When a vanadium-for-Hf substitution in HfGeO4 [Pmn2_1] (on 1 of 4 sublattice sites) is calculated with B3LYP, the calculated gap between the highest occupied and lowest unoccupied levels is 2.977 eV, the net magnetic moment of the simulation cell (spin only) is 1 μB and the maximum local spin moment is 0.958 μB. When Ga2PSb [P3m1] is calculated with PBEsol, the N(E) within ~0.4 eV of E_F is 0.082 states/eV per atom. We ran rSCAN on Pb(Sr) in KSrVO4 [Pnma] (on 1 of 4 sublattice sites) (remark: doubtful: it includes the strain energy of another functional's geometry) and found that its substitutional energy is 4.6 eV. We ran PET-MAD-S 1.6 (machine-learned potential) on Nb(Hf) in HfTi2N3 [P-3m1] (on 1 of 4 sublattice sites) and found that its substitutional energy is 1.5 eV. We ran PBEsol on Sc2AlN3(100) [Cmc2_1] (5.3 Å thick film) and found that its CBM depth below vacuum is 2.1 eV. We ran optB88-vdW on Pb4SSeTe2 [Pmm2] and found that its calculated energy gap is 0.5 eV. When MnFePd3Ni3 [Pmmm] is calculated with r2SCAN, the N(E) within ~0.4 eV of E_F is 0.537 states/eV per atom, the DOS spin polarization near E_F is -46.95 % and the maximum local spin moment is 3.990 μB. We ran PBEsol on Vac(C)^{0} (next to 6 Ta) in TiTaAlC [P-3m1] (periodic cell with 32 atoms) and found that its average displacement of first-nearest-neighbor atoms away from the defect site is -0.003 Å and its maximum change in position of a host atom is 0.030 Å. We ran LDA on In3Sn [I4/mmm] and found that its N(E) within ~0.4 eV of E_F is 0.467 states/eV per atom. When a (001) film of ZrC (≈9 Å thick, Zr → Hf substitution at the outermost Zr sites) is calculated with PBE, the N(E) within ~0.2 eV of E_F is 0.166 states/eV per atom. We ran r2SCAN on the (111) surface of diamond-cubic Ge [Fd-3m] (16.4 Å film, hydrogen-capped) (remark: doubtful: it includes the strain energy of another functional's geometry) and found that its surface energy γ relative to the bulk crystal and gas-phase H2 is 0.310 J/m2. When the (100) surface of FeCoPt [Imm2] (6.6 Å film) is calculated with RPBE, the N(E) within ~0.2 eV of E_F is 1.000 states/eV per atom, the DOS spin polarization near E_F is -57.90 % and the maximum local spin moment is 2.957 μB. We ran HSE06 on Al6Sb4AsP [C222] and found that its calculated energy gap is 1.5 eV. When InGaNAs(11-20) [R3m] (7.4 Å thick film) is calculated with PBE, the mean nearest-neighbour (NN) spacing is 2.177 Å, the slab thickness between the outermost nuclei is 6.964 Å and the shortest interatomic contact is 1.937 Å. When Si(Sb) in Ga4P2AsSb [P3m1] (on 1 of 4 sublattice sites) is calculated with PBE (remark: doubtful), the substitutional energy is 0.1 eV. When Al8AsP3Sb4 [I-4m2] is calculated with PBEsol, the compression modulus is 66 GPa. When Vac(Ge)^{0} (site 2 of 2) in GeSi2N4 [Pm] (periodic cell with 28 atoms) is calculated with PBE+D3, the net magnetic moment of the simulation cell (spin only) is 3.999 μB and the maximum local spin moment is 0.357 μB. We ran LDA on GeLu2TiO6 [R3] and found that its formation enthalpy is -3.3 eV atom⁻¹. When the (110) surface of TaNbC2 [P4/mmm] (8.9 Å film) is calculated with r2SCAN+rVV10 (remark: doubtful), the N(E) within ~0.2 eV of E_F is 0.400 states/eV per atom. We ran HSEsol on La2Si3N4O3 [P-421m] and found that its calculated widest DOS gap near the Fermi level E_F is 4.035 eV and its calculated gap between the highest occupied and lowest unoccupied levels is 4.035 eV. We ran HSE06 on a (10-10) film of AlAs (thickness ≈ 14 Å) and found that its calculated energy gap is 2.1 eV. We ran PBE+D2 on MoSeTe [P-3m1] (remark: doubtful: it includes the strain energy of another functional's geometry) and found that its formation enthalpy is -0.4 eV atom⁻¹. When Sc3In2GaN6 [C2/m] is calculated with MACE-MPA-0+D3(BJ) (machine-learned potential), the VRH shear modulus G is 119.8 GPa, the VRH Young's modulus is 298.8 GPa, the largest normal-mode wavenumber at the simulation cell's Brillouin-zone center is 556.5 cm^-1 and the mixing enthalpy with respect to P4/mmm ScGaN2 and P4/mmm ScInN2 is 1.936 meV atom⁻¹. When NiAl7(11-20) [P-6m2] (4.2 Å thick film) is calculated with PBE (remark: doubtful: it includes the strain energy of another functional's geometry), the surface energy σ is 1.1 J/m2. When the (11-20) surface of ZrV2CN2 [P3m1] (4.5 Å film) is calculated with PW91, the N(E) within ~0.2 eV of E_F is 0.645 states/eV per atom. We ran PET-MAD-S 1.6 (machine-learned potential) on Lu(Th) in ThBiSe [P4/nmm] (on 1 of 8 sublattice sites) and found that its substitutional energy is 0.2 eV. When C(N) in Ti2NBr [P-6m2] (biaxially strained by -1% in the ordered crystal's own (0001) plane, 1 out of 9) is calculated with PBEsol, the substitutional energy is 1.8 eV. When Ta(Os) in Li2PtOsO6 [R-3] (on 1 of 4 sublattice sites) is calculated with PBE, the N(E) within ~0.4 eV of E_F is 0.370 states/eV per atom. We ran LAK on a neutral Cu vacancy (site 1 of 2) in Mg3CdCu8 [P-4m2] (24-atom cell, from the pure elements) (remark: doubtful: it includes the strain energy of another functional's geometry) and found that its E_form is 0.8 eV. We ran PBE on Cd4SeS2Te [Pm] and found that its formation enthalpy is -0.6 eV atom⁻¹. We ran LDA on epsilon-FeSi-type NiSi(001) (6.7 Å thick film) and found that its electron work function is 4.8 eV. As measured, NiSi (Pnma) has a work function of 4.82 eV. When S(i)^{0} in WSSe [P-6m2] (periodic cell with 36 atoms) is calculated with HSE06@PBE, the calculated widest DOS gap near the Fermi level E_F is 0.869 eV and the calculated gap between the highest occupied and lowest unoccupied levels is 0.869 eV. In the lab, WSSe (P3m1) shows an optical gap of 1.9 eV (film, 1 layer, 0 K, photoluminescence).